HSE06 run on InGa3N4 (#25) finished: calculated widest band gap in the vicinity of the Fermi level = 2.069 eV, calculated E_gap (HOMO-LUMO) = 2.069 eV [experiment: In0.25Ga0.75N (alloy, wurtzite, P63mc): band gap = 2.71 eV (film, spectroscopic ellipsometry)]
SCAN+rVV10 run on Cd2HgSe3 (#146), neutral Cd vacancy defect (Vac(Cd)) (site 2 of 2), 24-atom host supercell, chemical potentials taken from the elemental phases (remark: doubtful: it includes the strain energy of another functional's geometry) finished: defect formation energy = 3.47 eV
HSE06+D3(BJ) run on TaWS3Se (#6) finished: average DOS within approximately ±0.2 eV of the Fermi level = 0.277 states/eV per atom
BLYP run on θ-Al2O3, As-for-O substitution (As(O)) (site 1 of 3), 1 of 36 replaced finished: net μ_spin per cell = 1 μB, max. atomic spin moment ms = 0.249 μB
MACE-MPA-0 (machine-learned potential) run on ZrU3S4Se4 (#6) finished: formation enthalpy = -1.29 eV/atom
HSE06 run on Ti4AuAsN2 (11-20) surface (#187), 7.7 Å slab finished: average DOS within approximately ±0.2 eV of the Fermi level = 0.319 states/eV per atom
PBEsol run on SrCaTi2O6 (#121), neutral O vacancy defect (Vac(O)) (site 2 of 2), 40-atom host supercell (remark: doubtful: the moment doesn't fit the electron count, so bands are partly filled on this k-mesh) finished: net μ_spin per cell = 0.614 μB, max. atomic spin moment ms = 0.076 μB
HSE06 run on TaW4Mo5 (101) surface (#123), 6.2 Å slab finished: workfunction = 3.81 eV
PBEsol run on Pt5Cu6Zn (#71), neutral Pt vacancy defect (Vac(Pt)) (site 2 of 3), 36-atom host supercell (remark: doubtful: the average over energy may be far from the value at the Fermi level itself, and can even change the other way) finished: average DOS within approximately ±0.4 eV of the Fermi level = 0.628 states/eV per atom
PBEsol run on HfTiNbN3 (#156) finished: bulk elastic modulus = 297 GPa
PBEsol run on Zr2AuZn (110) surface (#123), 4.4 Å slab finished: workfunction = 3.89 eV
r2SCAN+D3(BJ) run on In4P2AsSb (Cm), Se substituting for As (site 2 of 2), 1 in 4 (remark: doubtful) finished: substitution energy E_sub = 0.05 eV
r2SCAN+D3(BJ) run on HfTaSSe3 (#156) finished: average DOS within approximately ±0.4 eV of the Fermi level = 0.346 states/eV per atom
HISS run on Li2ReBr6 (#162), sheet, 2-layer stack (remark: not the ground state) finished: ionization potential = 7.92 eV
r2SCAN run on Sc4BiS2 (#11), As-for-Bi substitution (As(Bi)), 1 of 4 replaced finished: substitution energy E_sub = -1.21 eV
PBEsol+SOC run on Cr3Co5 (Cmmm) finished: total magnetic moment per atom = 0.00 μB/atom
r2SCAN+rVV10 run on BeTlCl3 (110) surface (#12), 20.4 Å slab finished: calculated band-gap energy = 4.48 eV
v2-sregTM run on Ti3InN2 (#194), neutral Ti vacancy defect (Vac(Ti)) (3-fold site), 48-atom host supercell finished: average DOS within approximately ±0.4 eV of the Fermi level = 0.487 states/eV per atom
SOGGA run on Mg3Sc2Ru (#123) finished: average DOS within approximately ±0.4 eV of the Fermi level = 0.464 states/eV per atom
LDA run on PtAu (Cmmm), (100) surface, 9.7 Å film finished: γ_surf = 2.46 J m⁻²
PBEsol run on Ti3Ag4 (I4/mmm) finished: average DOS within approximately ±0.4 eV of the Fermi level = 0.659 states/eV per atom, spin polarisation of the electronic states near the Fermi level = 8.02 %, max. atomic spin moment ms = 0.497 μB
r2SCAN run on NaGaAs (C2/m), neutral Na vacancy, 36-atom cell, from the pure elements finished: defect formation energy = 1.45 eV
r2SCAN run on Sr2Pt8Sb5P7 (#1) finished: cell volume per atom = 20.2 Å³/atom
r2SCAN run on Y3PdZn2 (P4/mmm), (110) surface, 7.5 Å film finished: ⟨dNN⟩ = 2.975 angstrom, slab thickness between the outermost nuclei = 5.007 angstrom, closest atom–atom distance = 2.830 angstrom